C6H22B10Ge2 (P2/c): calculated and measured properties

### Volume
| source | value | notes |
|---|---|---|
| r²SCAN+rVV10 | 9.04 Å³/atom | calculated |
| expt. | 9.99 Å³/atom | 298 K, diffraction |